Simulation summary

AgSe in I4/m, #87
functional: N12
average volume per atom: 25 Å^3/atom

Sr2Cu3GaSn4 in P-4m2
functional: r2SCAN
average volume per atom: 23 Å^3/atom

SnZnSSe in P63mc, #186
functional: r2SCAN
average volume per atom: 28 Å^3/atom

Fe2CoGe in F-43m, -2% biaxial strain in the (110) plane
functional: r2SCAN
average volume per atom: 11 Å^3/atom

Pt5CdSi in P4/mmm, #123
functional: LDA+SOC
average volume per atom: 15 Å^3/atom

In3S4 in Cmmm, #65, uniaxial strain ∥ [010]: -1%
functional: vdW-DF-cx
average volume per atom: 23 Å^3/atom
experiment: unstrained In3S4 (Fd-3m): volume 22.02 Å³/atom (diffraction)

Zr4Ta4SiGe3 in Pm, #6
functional: r²SCAN+SOC
average volume per atom: 18 Å^3/atom

Cu2Mn2TeO6 in C2/m, #12
functional: PBEsol
remark: not the ground state
average volume per atom: 14 Å^3/atom

rock-salt CaO in Fm-3m, -1.2% uniaxial strain along [110]
functional: PBEsol
average volume per atom: 13 Å^3/atom
experiment: unstrained CaO (Fm-3m): volume 13.92 Å³/atom (298 K, diffraction)

InBrI2 in P-1, #2, P = 4 GPa
functional: r²SCAN+D3(BJ)
average volume per atom: 32 Å^3/atom

Fe3Co6Ni2Pd4 in Cm, Cm order with 67% unlike pairs
functional: EAM (force field)
average volume per atom: 12 Å^3/atom

L10 AuCu in P4/mmm, #123
functional: vdW-DF3-opt2
average volume per atom: 15 Å^3/atom
experiment: volume 14.39 Å³/atom (diffraction)